DFT results

TiMoSi₄ (P2/c) was studied in DFT-r2SCAN, where its formation energy equals -0.45 eV/atom.
Within PBE+U, CaMnF₄ (I4/mcm) is found to have a magnetic moment of 0.00 μB/atom.
Within DFT-PBE, Sr₃SiSe (P3m1) (remark: doubtful) is found to have a hole mass (harmonic mean over directions) of 0.555 m_e.
TaC (R-3m) was studied in DFT (LDA), where its volume equals 13.1 Å³/atom. As measured, TaC (Fm-3m) has a volume of 11.04 Å³/atom (diffraction).
TaMoS2Se2 (P-6m2) was studied in PBE+D3(BJ), where its formation energy equals -0.93 eV/atom.
BaTiPCl (R3m) was studied in PET-OMat-S (machine-learned potential), where its volume equals 25.0 Å³/atom.
CrSnS₄ (Cmmm) was studied in DFT-PBE, where its formation energy equals -0.27 eV/atom.
Within DFT-PBEsol, CdHgS₂ (Ima2) is found to have a density of 6.237 g/cm³, a mean distance to the nearest neighbour of 2.528 Å, a lattice constant a of 8.282 Å, a lattice constant b of 8.276 Å and a lattice constant c of 11.72 Å.
Within DFT-PBE, Ti2Cr3AuGa3 (P63/mcm) is found to have a formation energy of -0.05 eV/atom.
Within DFT (LDA), FeCoNi (Imm2) (+1.5% strain applied along the [010] axis) is found to have a longest distance from Co to its first shell of neighbours of 2.452 Å and a mean transverse strain of -0.493 %.
Within PBEsol+D3, Ag4Br3Cl (Pm-3m) is found to have a formation energy of -0.46 eV/atom.
Within DFT-PBEsol, CdHgSSe (R3m) (+0.8% uniaxial strain along [0001]) is found to have a mean transverse strain of -0.248 %.
Within DFT-PBEsol, rock salt hafnium(III) nitride (Fm-3m) (remark: without LO-TO splitting) is found to have a highest zone-center phonon of 504 cm-1.
Within DFT-r2SCAN, Pb₆SSe₂Te₃ (C2/m) (+3.6% isotropic strain within the (001) plane) is found to have a computed smallest direct gap of 0.777 eV.
Within DFT (LDA), SbVSe₄ (P-6m2) (+3% (11-20) biaxial strain, out-of-plane dimension fixed) is found to have a magnetic moment of 0.15 μB/atom.
BiSb₃SeTe₅ (Cm) (-1.2% isotropic strain within the (100) plane) was studied in PBE+D3(BJ), where its energy relative to the unstrained cell equals 2.026 meV/atom and its mean in-plane stress, positive in tension equals -0.876 GPa.